First-principles data

tetragonal CInNiRh2 (#123), V(Ni)[0], periodic cell with 30 atoms; PBEsol; density of states within about 0.4 eV of the Fermi level: 0.503 states/eV per atom
orthorhombic Ge8Si3Sn (#25), V(Ge)[0] (site 6 of 8), 24-atom supercell, referenced to the pure elements; SCAN; formation energy: 1.86 eV
monoclinic C7Hf8NZr2 (#9), distant pair; r2SCAN; density of states within about 0.4 eV of the Fermi level: 0.287 states/eV per atom
orthorhombic AuCu3In(100) (#74), 8.2 Å thick film; r2SCAN; work function: 4.54 eV
tetragonal CaGeSr (#129); TASK; hole mass (harmonic mean over directions): 0.561 m_e
RbEuS2 (R-3m), (11-20) surface, 6.2 Å film; PBEsol; magnetic moment: 1.50 μB/atom
hexagonal Ag5Pt(10-10) (#189), 12.8 Å thick film; LDA; work function: 4.56 eV
tetragonal Bi2CdCs2Mg (#115); HSE06; computed widest gap near the Fermi level: 0.398 eV; computed gap between filled and empty levels: 0.398 eV
ZrWMoN2 (Cc), (010) surface, 10.4 Å film; vdW-DF-cx; work function: 3.49 eV
Pu4SO3F4 (I-42m); PBEsol (remark: doubtful: the cell and its end members may not have kept one structure); energy of mixing from PuOF and PuSF in the P4/nmm structure: 93.39 meV/atom
rhombohedral Cd6HgS5Se2 (#160), V(S)[0] (site 5 of 5), 42-atom supercell, referenced to the pure elements; PBEsol; formation energy: 2.73 eV
orthorhombic Al5Ru6Ti(010) (#65), 19.0 Å thick film; PET-MAD-S 1.6 (machine-learned potential); surface energy: 2.36 J/m2
orthorhombic Ag2CoCu (#25), Mn(Cu), x_Mn = 12.5%; r2SCAN (remark: doubtful: the cells may be in different spin or electronic states, so their differences needn't come from the stated change); density of states within about 0.4 eV of the Fermi level: 0.405 states/eV per atom; spin polarisation near the Fermi level: -30.49 %; net spin moment of the cell: 19.51 μB
cubic IK2O6Y (#225); r²SCAN+D3(BJ); electron effective mass: 0.55 m_e
monoclinic Co3FePt(010) (#11), 3.6 Å thick film; r2SCAN; surface energy: 2.22 J/m2
W2B3 (Imm2), (100) surface, 12.1 Å film; rev-vdW-DF2; work function: 5.31 eV
tetragonal HfSbY(100) (#129), 8.5 Å thick film; optB86b-vdW; density of states within about 0.2 eV of the Fermi level: 1.163 states/eV per atom
hexagonal BPt2 (#194), Hf(Pt), x_Hf = 25%; BEEF-vdW; density of states within about 0.4 eV of the Fermi level: 0.599 states/eV per atom
hexagonal C8La(10-11) (#191), 6.3 Å thick film; HISS+SOC; computed band gap: 0.00 eV
Co3Zn (R-3m), (11-20) surface, 3.8 Å film; r2SCAN; density of states within about 0.2 eV of the Fermi level: 0.796 states/eV per atom; spin polarisation near the Fermi level: -66.83 %; largest spin moment on one atom: 2.102 μB
orpiment (As2S3) (#14), Br(S) (site 1 of 3), sublattice concentration 1/24; optB86b-vdW (remark: doubtful: it includes the strain energy of another functional's geometry); substitution energy: 0.38 eV
TiO2 (P6222); revTPSS; volume: 20.2 Å³/atom [lab value: TiO2 (P42/mnm): volume = 10.38 Å³/atom (diffraction)]
Nb3N2 (R-3c), neutral Nb vacancy, 40-atom cell; r2SCAN; density of states within about 0.4 eV of the Fermi level: 0.366 states/eV per atom
HfGe3O8 (P2/m), neutral Hf vacancy, 48-atom cell, from the pure elements; r²SCAN+rVV10 (remark: doubtful: it includes the strain energy of another functional's geometry); formation energy: 16.35 eV